Task: estimate the Boltzmann equation in r²SCAN result for SiC7 in P-43m (temperature: 300, grain: 20).
Answer: average lattice thermal conductivity at room temperature from the Boltzmann transport equation with r2SCAN 269.71 W/mK, lowest directional κL at room temperature (r2SCAN, phonon BTE) 269.71 W/mK, r2SCAN Boltzmann-transport lattice thermal conductivity anisotropy (highest/lowest direction) at room temperature 1.00, ⟨Γ/ω⟩ (phonon BTE, r2SCAN, 300 K) 0.10 %, coherence fraction κC/(κP + κC) at room temperature from r2SCAN BTE calculations 0.00 % and direction-averaged κL (r2SCAN, 300 K, 20 nm grains) 34.2 W/mK

Task: estimate the r2SCAN result for a (10-17)-oriented surface of FeCoSi2 in No. 146.
Answer: surface energy per unit area 2.4 J/m²

Task: estimate the r2SCAN result for Li2Cd3SiTe6 in P1.
Answer: magnetization M 0.0 μB/atom

Experiment gives As2O3 (P21/c) a volume of 16.25 Å³/atom (100 K, diffraction).
Q: What does r²SCAN+D4 give for claudetite I (As2O3)?
A: The V/N is 16 Å3/atom.

Q: What does PBE0 give for ordered Sr2Zr0.75Ti0.25GeO6 in No. 221?
A: The formation energy per atom is -2.9 eV atom⁻¹.

Q: What does r2SCAN give for a (1 1 1)-oriented surface of RuCd2Sb in No. 136?
A: The surface energy per unit area is 0.9 J/m².

Task: estimate the Boltzmann equation in PET-OMat, on a structure that the potential relaxed and DFT didn't result for NiCr2O7 in No. 14 (temperature: 300).
Answer: MLIP-BTE ⟨κ_lat⟩ at room temperature 1.14 W/mK, largest principal value of the lattice thermal conductivity tensor at room temperature (machine learning interatomic potential, phonon BTE) 1.34 W/mK, Boltzmann-transport lattice thermal conductivity κl along the poorest-conducting direction at room temperature from a machine-learned force field 1.03 W/mK, anisotropy factor κ_lat(max)/κ_lat(min) at room temperature from the BTE with MLIP force constants 1.30, orientation-averaged phonon thermal conductivity at room temperature excluding phonon-isotope scattering (BTE with MLIP force constants) 1.15 W/mK and average phonon linewidth-to-frequency ratio at room temperature from the Boltzmann transport equation with a machine-learned interatomic potential 5.01 %

Q: What does r²SCAN, from the optical spectrum give for LaAl3Si4 in No. 115?
A: The plasma frequency of the conduction electrons is 4.16 eV.